Calculations on AuI$_{3}$Rb$_{4}$ (space group Cmmm) (under an applied pressure of 6 GPa) with PBEsol+D3 (remark: doubtful: it relaxed to a cell whose proportions differ from the given one's by over 8%) yield a calculated minimum direct energy gap of 2.952 eV.
With HSE, we obtain for AlP (space group P4$_{2}$/mnm) (under uniaxial strain of +3% in the [001] direction) a calculated minimum direct energy gap of 2.116 eV. In experiments on unstrained AlP (cubic, F-43m), the smallest direct gap is 3.6 eV (4.2 K, at Γ point).
With MS-B86bl, we obtain for KNbO$_{3}$ (space group Amm2) ((010) biaxial strain, ε = -1.6%) a calculated minimum direct energy gap of 3.688 eV.
With GLLB-SC, we obtain for CGeSi$_{2}$ (space group I-42d) ((001) biaxial strain, ε = -1.5%) a calculated minimum direct energy gap of 1.235 eV.
With HSE, we obtain for S1 Se1 Te2 Zn4 (space group Cm) (-3% uniaxial strain along [010]) a calculated minimum direct energy gap of 1.183 eV, an E(ε) − E(0) of 5.446 meV per atom and a uniaxial stress (+ tensile, − compressive) of -2.345 GPa.
Calculations on MoNbS$_{6}$V (space group Cm) ((001) biaxial strain, ε = +2%) with HSE06+D3(BJ) (remark: doubtful) yield a calculated minimum direct energy gap of 0.270 eV.
With DD-r2SCANH, we obtain for ordered Mg$_{0.4}$Zn$_{0.6}$O (space group I4/mmm) ((001) biaxial strain, ε = +3%) a calculated minimum direct energy gap of 5.164 eV. In the lab, Mg0.4Zn0.6O (alloy, wurtzite, P63mc) shows an optical gap of 4.35 eV (film, 298 K, direct-gap plot, excitonic edge, barrier layer, optical transmittance).
With GW (G0W0 from r2SCAN), we obtain for BiCsF$_{6}$K$_{2}$ (space group R3) (under an applied pressure of 3 GPa) a calculated minimum direct energy gap of 7.721 eV.
Calculations on Sb2S2Se (space group R-3m) (-2.25% biaxial strain in the (0001) plane, other dimensions held) with r2SCAN+D3(BJ) yield a calculated minimum direct energy gap of 0.587 eV. As measured, Sb2S2Se (alloy, Pnma) has a band gap of 1.42 eV (film, optical transmission).
With PBEsol+SOC, we obtain for ZrSi2C3 (space group Imm2) (-2.4% biaxial strain in the (100) plane) a calculated minimum direct energy gap of 0.152 eV.
With HSE, we obtain for HfPtTe$_{6}$Zr (space group Cm) a calculated minimum direct energy gap of 0.484 eV.
With evGW0@PBEsol, we obtain for AsB$_{2}$Sb (space group P-4m2) ([100], [001] shear strain component = +3%) a calculated minimum direct energy gap of 1.361 eV.